According to hybrid DFT (HSE06), the (11-20) surface of In4AlAs3Sb2 [R3m] (8.7 Å film) has a calculated lowest direct band-gap energy E_dir of 1.482 eV.
At the DFT (PBEsol) level, the point defect W_Ti in TiMnCu4Ga2 [P4/mmm] (substitution level 1/4) shows a substitutional energy of 2.29 eV.
According to hybrid DFT (HSE06), InGa3PAs3 [P1] has a calculated E_gap of 0.99 eV.
According to HISS, the RbMgBi(100) surface [P4/nmm] (12.4 Å thick layer) has a calculated E_gap of 1.00 eV.
At the DFT (LDA) level, the point defect Br_Se (site 6 of 9) in Ti2Sn3SSe9 [P1] (substitution level 1/18) shows an average DOS within approximately ±0.4 eV of the Fermi level of 0.335 states/eV per atom.
At the TPSSh level, Sb substituting for P (site 3 of 3) in Ga8P7As [Fmm2] (1 in 14) shows a calculated largest spacing between adjacent energy levels near the Fermi level of 1.703 eV and a calculated energy of the lowest unoccupied state relative to the highest occupied state of 1.703 eV.
At the MACE-MPA-0 (machine-learned potential) level, GdNbO4 [C2/c] shows a mean atomic volume of 13.2 Å³ per atom.
According to DFT (PBEsol), the Mg5Rh6Cu(001) surface [Immm] (19.4 Å thick layer) has an average DOS within approximately ±0.2 eV of the Fermi level of 1.003 states/eV per atom.
According to PET-OMAD-S (machine-learned potential), Sr2GeAs2 [P2_1/c] has a mean atomic volume of 26.9 Å³ per atom.
According to hybrid DFT (HSE06), the CdHgTe2(110) surface [I-42d] (6.9 Å thick layer) has a mean NN distance of 2.785 angstrom, a separation of the film's two opposite outermost atomic planes of 5.007 angstrom and a shortest interatomic distance of 2.765 angstrom.
According to DFT (PBEsol), Rb2MnF5 [P4/mmm] (remark: not the ground state) has a Voigt–Reuss–Hill shear modulus of 10.74 GPa, a VRH-averaged elastic modulus E of 27.81 GPa, a c11 of 40.05 GPa, a c12 of 5.38 GPa, a c13 of 13.21 GPa and a c33 of 70.78 GPa.
At the hybrid DFT (HSE06) level, the point defect Pt_Li in LiSr3NbO6 [R-3c] (substitution level 1/4) shows a calculated largest spacing between adjacent energy levels near the Fermi level of 2.535 eV, a calculated energy of the lowest unoccupied state relative to the highest occupied state of 2.535 eV, a net μ_spin per cell of 1 μB and a largest single-site spin moment (m_max) of 0.680 μB.
According to optB86b-vdW, Hg3InGa2Te3I3 [P31m] has a harmonic mean of the directional hole effective masses of 0.299 m₀.
At the DFT (r2SCAN) level, a neutral In-on-Al antisite (next to 2 As and 2 Sb) in In2AlAsSb2 [Pm] (24-atom cell) shows a mean radial shift ⟨Δr⟩ of the defect's first neighbours (negative if inward) of 0.116 angstrom and a largest displacement magnitude among host-lattice atoms of 0.133 angstrom.
According to MACE-MPA-0 (machine-learned potential), Ta2CuCo3Al3 [Amm2] has a Debye temperature from elastic wave velocities of 361.7 K.
As measured, La2WO6 (Pmn21) has a volume of 15.04 Å³/atom (298 K, diffraction). According to DFT (PBEsol), alpha-La2WO6 has a mean atomic volume of 14.8 Å³ per atom.
At the DFT (r2SCAN) level, Zr2AlSi2 [P-1] shows an average DOS within approximately ±0.4 eV of the Fermi level of 0.418 states/eV per atom.
At the DFT (LDA) level, the point defect V_P (q = 0) (site 1 of 3) in Ga4Al2P3Sb3 [Pm] (supercell size: 24 atoms, reference: pure elements) (remark: doubtful: it includes the strain energy of another functional's geometry) shows a defect formation enthalpy ΔHf of 3.16 eV.
According to rev-vdW-DF2, Ti2Mo2AlC3 [P3m1] has an average DOS within approximately ±0.4 eV of the Fermi level of 0.417 states/eV per atom.
According to mBEEF, the CsSbF4(100) surface [C2] (11.3 Å thick layer) has an ionization energy of 7.19 eV.
According to HSE12s+SOC, the LuCuO3(100) surface [Pnma] (12.2 Å thick layer) has a calculated E_gap of 2.09 eV.
At the r²SCAN+rVV10 level, Ni substituting for Si (next to 6 Hf and 2 Si) in HfSi2 [C2/c] (1 in 20) shows a substitutional energy of -0.19 eV.
According to DFT (r2SCAN), IrPt5Pd4Si5 [C2] (pair arrangement: intermediate) has a lattice parameter a of 5.685 angstrom, a lattice constant b of 28.26 angstrom, a length of lattice vector c of 5.691 angstrom and a shortest Ir···Ir pair distance d_min of 3.999 angstrom.
At the TPSS level, the Al3PAs2(010) surface [Imm2] (11.9 Å thick layer) shows an EA of 4.34 eV.